First-principles data

We ran PBEsol on 6H-SiC in P63mc (+3% uniaxial strain along [0001], other dimensions held) and found that its mh* (harmonic average over directions) is 0.683 m_e. Experimentally, SiC (6H, P63mc) has a hole mass of 1 m_e (p-type, Hall measurements).
When Pb2ZrGeN4 in #8 (at 5 GPa) is calculated with PBEsol, the mh* (harmonic average over directions) is 0.714 m_e.
We ran LDA on ordered W0.5Mo0.5Se2 in #187 (-0.8% (0001) biaxial strain) and found that its mh* (harmonic average over directions) is 0.950 m_e, its E(ε) − E(0) is 2.112 meV/atom and its mean in-plane stress (negative in compression) is -1.992 GPa.
We ran LAK on BiMn2VO7 in Cm (+2% biaxial strain in the (001) plane, other dimensions held) (remark: doubtful) and found that its mh* (harmonic average over directions) is 2.466 m_e.
When TlGeI3 in R3m (-0.8% uniaxial strain along [0001]) is calculated with r2SCAN, the mh* (harmonic average over directions) is 0.179 m_e, the E(ε) − E(0) is 0.134 meV/atom and the uniaxial stress (+ tensile, − compressive) is -0.064 GPa.
We ran PBE on TaVO5 in #11 (+0.5% axial strain in the [100] direction) and found that its mh* (harmonic average over directions) is 2.488 m_e.
When Ba2SrTi3O9 in Cmmm (+3% biaxial strain in the (001) plane, other dimensions held) is calculated with PBEsol (remark: doubtful), the mh* (harmonic average over directions) is 1.190 m_e.
We ran PBEsol on MoCrO6 in #38 (+0.75% (001) biaxial strain) and found that its mh* (harmonic average over directions) is 1.501 m_e, its E(ε) − E(0) is 0.785 meV/atom and its mean in-plane stress (negative in compression) is 1.405 GPa.
We ran PBE+D3(BJ) on ZnPb3O4 in #99 (-0.5% axial strain in the [100] direction) and found that its mh* (harmonic average over directions) is 1.926 m_e, its E(ε) − E(0) is 0.020 meV/atom and its uniaxial stress (+ tensile, − compressive) is -0.040 GPa.
When Al2AsSb in P3m1 is calculated with PBEsol (remark: doubtful: the gap is so narrow that the bands may be inverted), the mh* (harmonic average over directions) is 0.220 m_e.
We ran r2SCAN on tetragonal PbTiO3 in #99 (-0.8% axial strain in the [110] direction) and found that its mh* (harmonic average over directions) is 0.525 m_e, its E(ε) − E(0) is 0.247 meV/atom and its uniaxial stress (+ tensile, − compressive) is -1.068 GPa.
We ran optB88-vdW on ordered Ge0.25Si0.75O2 in #5 (-1.5% axial strain in the [010] direction) and found that its mh* (harmonic average over directions) is 2.388 m_e, its E(ε) − E(0) is 0.438 meV/atom and its uniaxial stress (+ tensile, − compressive) is -0.555 GPa.
We ran r2SCAN+rVV10 on an ultrathin sheet of GaSe and found that its mh* (harmonic average over directions) is 2.886 m_e.
We ran r2SCAN+D3(BJ) on WMoS3Se in #8 (ε_biax = +1.5% in the (100) plane, all other strains zero) and found that its mh* (harmonic average over directions) is 0.715 m_e, its E(ε) − E(0) is 6.969 meV/atom and its mean in-plane stress (negative in compression) is 4.059 GPa.
When wurtzite ZnS (-0.75% (10-10) biaxial strain) is calculated with SCAN, the mh* (harmonic average over directions) is 0.536 m_e, the E(ε) − E(0) is 1.386 meV/atom and the mean in-plane stress (negative in compression) is -1.106 GPa. When unstrained ZnS (P63mc) is measured, the hole mass is 1.4 m_e (along c, top).
We ran PBE on Ba2SrZr2SnO9 in #156 (+2% (0001) biaxial strain) and found that its mh* (harmonic average over directions) is 1.248 m_e and its mean in-plane stress (negative in compression) is 5.408 GPa.
When PbSi7C8 in P3m1 is calculated with GFN1-xTB (tight binding), the mh* (harmonic average over directions) is 1.560 m_e.
When Zn3S2Se in #119 (ε_biax = -1.5% in the (001) plane, all other strains zero) is calculated with GLLB-SC, the mh* (harmonic average over directions) is 0.376 m_e.
We ran PBE on HfZrGe2O8 in #82 (-3% (001) biaxial strain) and found that its mh* (harmonic average over directions) is 1.528 m_e and its mean in-plane stress (negative in compression) is -14.62 GPa.
When Ca2Zn2S3Se in #156 is calculated with PBE+D3, the mh* (harmonic average over directions) is 0.483 m_e.
We ran LDA on Sr2LaNbO6 in #38 (remark: doubtful) and found that its mh* (harmonic average over directions) is 0.787 m_e.
When ordered Sc0.5Al0.5N in #8 (+1.5% axial strain in the [001] direction) is calculated with PBEsol (remark: doubtful), the mh* (harmonic average over directions) is 2.086 m_e.
We ran PBEsol on ordered Sn0.5Si0.5O2 in #5 and found that its mh* (harmonic average over directions) is 1.964 m_e.
We ran PBEsol on HfSiO4 in P2 (-1.5% uniaxial strain along [010]) (remark: doubtful) and found that its mh* (harmonic average over directions) is 3.157 m_e.